DFT results

| Crystal | Symmetry | System | Method | Remark | Result | measured |
|---|---|---|---|---|---|---|
| yttrium titanium nitride (YTiN2) | R-3m | - | DFT-PBEsol | - | orientationally averaged ρλ figure of merit 11.03 10⁻¹⁶ Ω m²; resistivity–mean free path product in the basal plane 11.95 10⁻¹⁶ Ω m²; c-axis resistivity–mean free path product 9.555 10⁻¹⁶ Ω m²; νH 0.215; isotropic aggregate VP 8.544 km s⁻¹; vt (polycrystal) 5.146 km s⁻¹ | - |
| barium zinc silicide (BaZn2Si) | R-3m | - | DFT-PBEsol | - | orientationally averaged ρλ figure of merit 13.36 10⁻¹⁶ Ω m²; resistivity–mean free path product in the basal plane 12.47 10⁻¹⁶ Ω m²; c-axis resistivity–mean free path product 15.59 10⁻¹⁶ Ω m²; νH 0.308; isotropic aggregate VP 3.761 km s⁻¹; vt (polycrystal) 1.983 km s⁻¹ | - |
| Mo-Mg-Zn compound MoMgZn2 | P4/mmm | - | DFT-PBEsol | - | orientationally averaged ρλ figure of merit 9.612 10⁻¹⁶ Ω m²; resistivity–mean free path product in the basal plane 8.486 10⁻¹⁶ Ω m²; c-axis resistivity–mean free path product 13.08 10⁻¹⁶ Ω m²; νH 0.373; isotropic aggregate VP 4.665 km s⁻¹; vt (polycrystal) 2.100 km s⁻¹ | - |
| HfMoGe2 | R-3m | - | DFT-PBEsol | - | orientationally averaged ρλ figure of merit 18.64 10⁻¹⁶ Ω m²; resistivity–mean free path product in the basal plane 15.55 10⁻¹⁶ Ω m²; c-axis resistivity–mean free path product 30.99 10⁻¹⁶ Ω m²; νH 0.352; isotropic aggregate VP 4.663 km s⁻¹; vt (polycrystal) 2.229 km s⁻¹ | - |
| Ni-Zn compound NiZn3 | I4/mmm | at the lattice parameters of NiAu3 | DFT-PBEsol | - | orientationally averaged ρλ figure of merit 9.197 10⁻¹⁶ Ω m²; resistivity–mean free path product in the basal plane 8.838 10⁻¹⁶ Ω m²; c-axis resistivity–mean free path product 10.01 10⁻¹⁶ Ω m² | - |
| La-Rh compound La2Rh | R-3m | - | DFT-PBEsol | doubtful: it relaxed to a cell whose proportions differ from the given one's by over 8% | orientationally averaged ρλ figure of merit 12.22 10⁻¹⁶ Ω m²; resistivity–mean free path product in the basal plane 10.73 10⁻¹⁶ Ω m²; c-axis resistivity–mean free path product 16.94 10⁻¹⁶ Ω m²; νH 0.300; isotropic aggregate VP 2.519 km s⁻¹; vt (polycrystal) 1.347 km s⁻¹ | - |
| Ti-Zn-Al compound Ti2ZnAl | I4/mmm | - | DFT-PBEsol | - | orientationally averaged ρλ figure of merit 9.238 10⁻¹⁶ Ω m²; resistivity–mean free path product in the basal plane 7.616 10⁻¹⁶ Ω m²; c-axis resistivity–mean free path product 16.10 10⁻¹⁶ Ω m²; νH 0.298; isotropic aggregate VP 6.176 km s⁻¹; vt (polycrystal) 3.314 km s⁻¹ | - |
| barium indium antimonide (BaIn2Sb) | P4mm | - | DFT-PBEsol | - | orientationally averaged ρλ figure of merit 37.18 10⁻¹⁶ Ω m²; resistivity–mean free path product in the basal plane 27.09 10⁻¹⁶ Ω m²; c-axis resistivity–mean free path product 145.7 10⁻¹⁶ Ω m²; νH 0.248; isotropic aggregate VP 3.057 km s⁻¹; vt (polycrystal) 1.768 km s⁻¹ | - |
| V2CAl | R-3m | - | DFT-PBEsol | - | orientationally averaged ρλ figure of merit 10.94 10⁻¹⁶ Ω m²; resistivity–mean free path product in the basal plane 10.90 10⁻¹⁶ Ω m²; c-axis resistivity–mean free path product 11.01 10⁻¹⁶ Ω m²; νH 0.310; isotropic aggregate VP 7.494 km s⁻¹; vt (polycrystal) 3.929 km s⁻¹ | V2CAl (211 MAX phase, P63/mmc): Poisson's ratio 0.2, transverse speed of sound 4913 m/s; V2CAl (P63/mmc): longitudinal speed of sound 7.989 km/s (polycrystal, ultrasonic speeds of sound) |
| molybdenum aluminum nitride (MoAlN2) | P3m1 | - | DFT-PBEsol | - | orientationally averaged ρλ figure of merit 10.66 10⁻¹⁶ Ω m²; resistivity–mean free path product in the basal plane 11.92 10⁻¹⁶ Ω m²; c-axis resistivity–mean free path product 8.789 10⁻¹⁶ Ω m²; νH 0.345; isotropic aggregate VP 7.627 km s⁻¹; vt (polycrystal) 3.713 km s⁻¹ | - |
| Ba-Au-Ni compound BaAu2Ni | R-3m | - | DFT-PBEsol | - | orientationally averaged ρλ figure of merit 13.69 10⁻¹⁶ Ω m²; resistivity–mean free path product in the basal plane 10.31 10⁻¹⁶ Ω m²; c-axis resistivity–mean free path product 39.78 10⁻¹⁶ Ω m²; νH 0.319; isotropic aggregate VP 3.087 km s⁻¹; vt (polycrystal) 1.593 km s⁻¹ | - |
| TiZrGe | Pmm2 | - | DFT-PBEsol | doubtful | orientationally averaged ρλ figure of merit 15.16 10⁻¹⁶ Ω m² | - |